DFT (PBE) run on LuIr₃B₂ (P6/mmm, hexagonal) (remark: doubtful) finished: density of states within about 0.2 eV of the Fermi level = 0.323 states/eV per atom
DFT-LDA run on Sr₃Ca₃Au₂ZnHg (Amm2, orthorhombic), -1.2% (001) biaxial strain (remark: doubtful) finished: density of states within about 0.2 eV of the Fermi level = 0.553 states/eV per atom
DFT (PBE) run on ordered Zr₀.₈Ti₀.₂N (C2/m, monoclinic), +3% (001) biaxial strain finished: density of states within about 0.2 eV of the Fermi level = 0.399 states/eV per atom, mean in-plane stress, positive in tension = 13.23 GPa
DFT (PBEsol) run on Fe₂CoPt₂Ir₃ (Pmm2, orthorhombic) finished: density of states within about 0.2 eV of the Fermi level = 1.011 states/eV per atom, spin polarisation near the Fermi level = 11.30 %, largest spin moment on one atom = 2.962 μB
DFT (r2SCAN) run on L10 iron palladium finished: density of states within about 0.2 eV of the Fermi level = 0.580 states/eV per atom, mean Fermi velocity = 5.480 10⁵ m/s, spin polarisation near the Fermi level = -54.59 %, largest spin moment on one atom = 3.160 μB; vs observed: ordered moment 3.01 μB (for Fe, extrapolated from room temperature to 0 K, by neutron diffraction)
PBE+D3(BJ) run on Cu₃CSe (Pmmm, orthorhombic) finished: density of states within about 0.2 eV of the Fermi level = 0.729 states/eV per atom
AM05 run on CaYAl₈ (Cmmm, orthorhombic) finished: density of states within about 0.2 eV of the Fermi level = 0.537 states/eV per atom
LAK run on FeTaTe₄ (P2/m, monoclinic) finished: density of states within about 0.2 eV of the Fermi level = 0.520 states/eV per atom, spin polarisation near the Fermi level = 13.00 %, largest spin moment on one atom = 2.786 μB
DFT-LDA run on HfMoCSi (R3m, rhombohedral), lattice parameters set to NbMoCSi values finished: density of states within about 0.2 eV of the Fermi level = 0.550 states/eV per atom, mean Fermi velocity = 3.658 10⁵ m/s
DFT-LDA run on BiSbS₃ (Immm, orthorhombic), external pressure of 2 GPa (remark: doubtful: it relaxed to a cell whose proportions differ from the given one's by over 8%) finished: density of states within about 0.2 eV of the Fermi level = 0.392 states/eV per atom
WC run on PdNi₃ (R-3m, rhombohedral) finished: density of states within about 0.2 eV of the Fermi level = 1.613 states/eV per atom, mean Fermi velocity = 2.575 10⁵ m/s, spin polarisation near the Fermi level = -77.23 %, largest spin moment on one atom = 0.713 μB
DFT-LDA run on Zr2Rh4AlPb (R-3m) finished: density of states within about 0.2 eV of the Fermi level = 0.617 states/eV per atom
DFT (PBE) run on TbRhSi₃ (I4mm, tetragonal), -0.75% (001) biaxial strain finished: density of states within about 0.2 eV of the Fermi level = 1.051 states/eV per atom, spin polarisation near the Fermi level = -73.29 %, largest spin moment on one atom = 5.680 μB, energy relative to the unstrained cell = 1.231 meV/atom, mean in-plane stress, positive in tension = -1.438 GPa
rev-vdW-DF2 run on WC (tungsten carbide) (P6₃mc, hexagonal), lattice parameters set to WN values (remark: doubtful) finished: density of states within about 0.2 eV of the Fermi level = 0.220 states/eV per atom
DFT (PBEsol) run on HfTiV₂N₄ (P2/m, monoclinic), +2% (001) biaxial strain finished: density of states within about 0.2 eV of the Fermi level = 0.542 states/eV per atom, energy relative to the unstrained cell = 11.97 meV/atom, mean in-plane stress, positive in tension = 10.08 GPa
DFT-LDA run on Zr₂PtZn (P4mm, tetragonal) finished: density of states within about 0.2 eV of the Fermi level = 0.628 states/eV per atom, mean Fermi velocity = 4.072 10⁵ m/s